How well do first-principles methods describe C4H8ClN (P21/c)?

### Volume
| source | value | notes |
|---|---|---|
| r2SCAN+rVV10 | 10.15 Å³/atom | calculated |
| expt. | 10.87 Å³/atom | 150 K, diffraction |